{"compound": "Hf3O", "space_group": "P6322", "method": "DFT-r2SCAN", "formation energy [eV per atom]": -1.45}
{"compound": "NaCaPO4 (sodium calcium orthophosphate)", "space_group": "Pnma", "method": "DFT-r2SCAN", "volume per atom [Å3/atom]": 13.2, "expt.": "NaCaPO4 (Pna21): volume 12.04 Å³/atom (diffraction)"}
{"compound": "Ca3CdO4", "space_group": "C2/m", "system": "(31-1) surface", "method": "DFT-r2SCAN", "ionisation energy [eV]": 4.42}
{"compound": "Tl2In3Re5O20", "space_group": "C2/c", "method": "DFT-r2SCAN", "magnetic moment [μB per atom]": 0.00}
{"compound": "Li10Mg3Zn7N10", "space_group": "C222", "method": "DFT-HSE06", "calculated band gap [eV]": 2.45}
{"compound": "B2 YRh", "space_group": "Pm-3m", "method": "DFT-r2SCAN", "modulus of rigidity (G) [GPa]": 35, "modulus of elasticity in tension [GPa]": 96}
{"compound": "reidite-type hafnium(IV) silicate", "method": "DFT-r2SCAN", "modulus of rigidity (G) [GPa]": 123, "modulus of elasticity in tension [GPa]": 319, "expt.": "HfSiO4 (I41/amd): Young's modulus 297 GPa (powder, nanoindentation)"}
{"compound": "Ca5TeSe3S", "space_group": "R3m", "system": "(11-20) surface", "method": "r2SCAN+rVV10", "specific surface energy [J m⁻²]": 0.97}
{"compound": "Cu3Sn", "space_group": "P63/mmc", "method": "DFT-r2SCAN", "volume per atom [Å3/atom]": 14.0, "expt.": "Cu3Sn (Cmcm): volume 14.29 Å³/atom (293 K, diffraction)"}
{"compound": "CrFe2Pt4", "space_group": "C2/m", "method": "DFT-r2SCAN", "bulk modulus B [GPa]": 215}
{"compound": "β-cadmium diphosphide", "space_group": "P43212", "method": "DFT-r2SCAN", "modulus of rigidity (G) [GPa]": 30, "modulus of elasticity in tension [GPa]": 78}
{"compound": "CoPtP", "space_group": "Pmn21", "system": "(011) surface, spin-restricted", "method": "DFT-r2SCAN", "specific surface energy [J m⁻²]": 1.63}
{"compound": "Cs5Ge3", "space_group": "P-4b2", "method": "DFT-r2SCAN", "D_calc [g/cm^3]": 2.76, "energy relative to the most stable decomposition products [meV atom⁻¹]": 40, "cohesive energy [eV per atom]": 2.08, "DOS(E_F) [per eV per atom]": 0.26}
{"compound": "V10Cd3C5", "space_group": "P-3m1", "method": "DFT-r2SCAN", "magnetic moment [μB per atom]": 0.00}
{"compound": "Pt7Si2Bi", "space_group": "I4/mmm", "method": "DFT-r2SCAN", "D_calc [g/cm^3]": 16.55, "energy relative to the most stable decomposition products [meV atom⁻¹]": 44, "cohesive energy [eV per atom]": 5.63, "DOS(E_F) [per eV per atom]": 0.28}
{"compound": "ordered CaTe0.8S0.2", "space_group": "R-3m", "system": "neutral point defect v_S", "method": "r2SCAN+rVV10", "change in net magnetic moment per vacancy [μB]": 0.00}
{"compound": "Ti3B5O", "space_group": "P-3m1", "method": "DFT-r2SCAN", "formation energy [eV per atom]": -1.38}
{"compound": "Mn8CoNiPt6", "space_group": "P42/mcm", "method": "DFT-r2SCAN", "D_calc [g/cm^3]": 12.67, "energy relative to the most stable decomposition products [meV atom⁻¹]": 51, "cohesive energy [eV per atom]": 4.92, "DOS(E_F) [per eV per atom]": 0.18}
{"compound": "Pr2PtS5", "space_group": "Pbam", "method": "DFT-r2SCAN", "modulus of rigidity (G) [GPa]": 46, "modulus of elasticity in tension [GPa]": 116}
{"compound": "SbO2F", "space_group": "C2/c", "method": "the study of doping limits (r2SCAN, against HSE06's band edges)", "p-type Fermi-level pinning energy above the valence-band maximum [eV]": 2.03, "n-type dopability limit below the conduction-band minimum (CBM) [eV]": 0.56}
{"compound": "MoOsIrB", "space_group": "P-3m1", "method": "DFT-r2SCAN", "D_calc [g/cm^3]": 15.83, "cohesive energy [eV per atom]": 6.69, "DOS(E_F) [per eV per atom]": 0.583}
{"compound": "NiPd7In2Al2", "space_group": "Pm", "system": "(210) surface", "method": "RPBE", "remark": "on the Pd3Al2 side of (210), C next to Ni and Pd, O to Al and In", "E_ads(dissociated CO2, adjacent fragments, RPBE) [eV]": -0.39}
{"compound": "Sr3Si4Se", "space_group": "Pnma", "method": "DFT-r2SCAN", "volume per atom [Å3/atom]": 27.5}
{"compound": "spinel lithium orthomolybdate", "method": "DFT-r2SCAN", "D_calc [g/cm^3]": 3.88, "energy relative to the most stable decomposition products [meV atom⁻¹]": 15, "cohesive energy [eV per atom]": 5.19, "expt.": "Li2MoO4 (R-3): density 3.03 g/cm³ (single crystal)"}
{"compound": "Mg8Ta3NbN12", "space_group": "P1", "method": "DFT-r2SCAN", "formation energy [eV per atom]": -1.30}
{"compound": "LiZnC", "space_group": "P-3m1", "method": "DFT-r2SCAN", "formation energy [eV per atom]": -0.07}
{"compound": "PbBAsO5", "space_group": "P31", "method": "DFT-r2SCAN", "r2SCAN electronic dielectric constant": 3.70}
{"compound": "Hf4Ni3Pd9", "space_group": "P-6m2", "system": "neutral point defect v_Ni, under nickel-rich conditions", "method": "DFT-r2SCAN", "energy of formation [eV]": 1.70}
{"compound": "ZnSc2Se4", "space_group": "Pnma", "method": "DFT-r2SCAN", "D_calc [g/cm^3]": 4.70, "energy relative to the most stable decomposition products [meV atom⁻¹]": 35, "cohesive energy [eV per atom]": 4.42}
{"compound": "SrCuZnGaS4", "space_group": "I-4", "method": "DFT-HSE06", "calculated band gap [eV]": 2.16}
{"compound": "NiCu2AgAuAl2", "space_group": "P4/nmm", "system": "(001) surface, slab: large", "method": "BEEF-vdW, on RPBE's structures", "O adsorption energy (BEEF-vdW) [eV]": 1.72}
{"compound": "W2Mn4Si5", "space_group": "Ibam", "system": "(100) surface", "method": "DFT-r2SCAN", "remark": "on (100), N next to Mn, H to W", "r2SCAN dissociative adsorption energy of NH3 (adjacent fragments) [eV]": -0.11}